compound & space group & case & measured & theory & remark & workfunction [eV] \\
\hline
(010) Ni1 Pt1 Si2 surface & Pmn2$_{1}$ & 5.4 Å film & - & PBE & - & 5.0 \\
(111) L12 Pt$_{3}$Fe surface & - & 4.5 Å film & - & PBEsol & not the ground state & 5.5 \\
(100) Bi2 Th1 surface & P4/nmm & 6.8 Å film & - & PBEsol & - & 3.9 \\
(100) Nb1 Si6 W2 surface & C2/m & 16.0 Å film & - & optB88-vdW & - & 4.5 \\
MnFe5 & C2/m & (100) surface, 6.8 Å film & - & PBEsol & - & 4.3 \\
fluorite-type CoSi2 & Fm-3m & (110) surface, 9.4 Å film & CoSi2 (Fm-3m): work function 4.4 eV (approximate mid-value of reported values) & rSCAN & - & 5.1 \\
TaNbS4 & P2/m & sheet, 2 layers & - & optB88-vdW & - & 5.5 \\
CaEu & P-6m2 & (11-20) surface, 11.7 Å film & - & PBE & - & 2.6 \\
(11$\bar{2}$0) α-Tl surface & - & 5.2 Å film & Tl (P63/mmc): work function 3.8 eV (photoelectric) & PBE & - & 3.7 \\
2H-VS2 & P63/mmc & sheet, 2 layers & - & PBE+D3(BJ) & - & 6.0 \\
(10$\bar{1}$0) As2 Co1 Ni1 surface & P$\bar{3}$m1 & 9.4 Å film & - & PBEsol & - & 4.9 \\
C & R-3m & sheet, 1 layer & C (P63/mmc): work function 4.8 eV (film, 7 layers, Kelvin probe force microscopy in ultra-high vacuum) & rev-vdW-DF2 & doubtful & 4.4 \\
Bi3 Sb1 Te6 & - & Bi$_\text{Te}^{0}$ center (site 2 of 6) in a sheet, 20-atom cell & - & r2SCAN+rVV10 & doubtful & 5.0 \\
N1 Nb1 & - & (11$\bar{2}$0)-oriented film, about 9 Å thick & - & PBE & - & 4.1 \\
(11$\bar{2}$0) C2 Nb1 Sc1 surface & R$\bar{3}$m & 8.0 Å film & - & PBE & - & 3.8 \\
(010) Ag1 As4 Co1 surface & P2$_{1}$/c & 9.0 Å film & - & PBEsol & - & 4.7 \\
In2AgSn & P4/mmm & (110) surface, 9.4 Å film & - & PBEsol & - & 4.2 \\
(110) Heusler FeCo$_{2}$Ge surface & - & 6.0 Å film & - & PBEsol & - & 4.9 \\
(100) Ag2 Ni1 Sn1 surface & P4/nmm & 8.4 Å film & - & PBEsol & - & 4.5 \\
TiGeSi & Fdd2 & (100) surface, 6.1 Å film & - & LDA & - & 4.1 \\
(110) γ-TiAl surface & P4/mmm & 8.0 Å film & - & PBE & - & 4.0 \\
B2 CoFe & Pm-3m & (110) surface, 8.0 Å film & - & PBEsol & - & 4.9 \\
MnP-type ZrTe & Pnma & (001) surface, 10.6 Å film & - & PBE & - & 3.8 \\
(010) Pb6 S1 Se2 Te3 surface & C2/m & 6.6 Å film & - & PBEsol & - & 4.4 \\